Computed values

When LaGa₂ in #191 (+2% uniaxial strain along [1-100], other dimensions held) is calculated with HISS, the density of states within about 0.2 eV of the Fermi level is 0.377 states/eV per atom, the mean Fermi velocity is 6.448 10⁵ m/s, the energy relative to the unstrained cell is 5.252 meV/atom and the uniaxial stress, positive in tension is 3.463 GPa.
When Ga₄B₃As₇ in #160 (+2% biaxial strain in the (0001) plane, other dimensions held) is calculated with GW (G0W0@r2SCAN), the computed smallest direct gap is 0.778 eV.
When Sn₃Mg₂Se₂Te₃ in #71 (+0.75% biaxial strain in the (001) plane) is calculated with PET-MAD-S 1.6 (machine-learned potential), the volume is 28.3 Å³ per atom.
When FeCo₃Pd in #1 (P1 order) is calculated with DFT (r2SCAN) (remark: doubtful: it includes the strain energy of another functional's geometry), the formation energy is 0.03 eV per atom.
When K₂Li₂HfSe₄ in #12 is calculated with DFT-PBEsol, the elastic Debye temperature is 247.3 K.
When BaBi₂HfO₆ in #146 (on the lattice of SrBi2HfO6) is calculated with DFT-PBEsol, the median energy of the optical transitions is 6.067 eV.
When Pb4Se3Te in P2/c is calculated with DFT-PBEsol, the density is 8.349 g/cm³, the mean distance to the nearest neighbour is 3.040 Å, the lattice constant a is 7.582 Å, the lattice constant b is 8.757 Å, the lattice constant c is 7.583 Å and the β of the conventional cell is 109.5 °.
When double perovskite Ca₂LaNbO₆ (+1% uniaxial strain along [001]) is calculated with DFT (r2SCAN), the energy relative to the unstrained cell is 0.447 meV/atom and the uniaxial stress, positive in tension is 1.109 GPa.
We ran SevenNet-0 (machine-learned potential) on ScRuNiGe₂ in #119 and found that its volume is 16.1 Å³ per atom.
We ran MACE-MPA-0 (machine-learned potential) on Ag₂B in #194 (remark: without LO-TO splitting) and found that its highest zone-center phonon frequency is 381 cm⁻¹.
When C₆H₆S₆ in #14 (+2.4% uniaxial strain along [010]) is calculated with HSE06+D3, the lattice constant a is 8.081 Å, the lattice constant b is 6.309 Å, the lattice constant c is 10.23 Å, the density is 1.760 g/cm³, the mean distance to the nearest neighbour is 1.311 Å and the shortest distance from C to its first shell of neighbours is 1.084 Å. When C6H6S6 (P21/c) is measured, a = 8.111, b = 6.146, c = 10.242 Å (293 K, X-ray diffraction, on the paper's own axes).
When Cu₂BiAlSe₄ in #121 is calculated with DFT (r2SCAN), the computed band gap is 0.43 eV.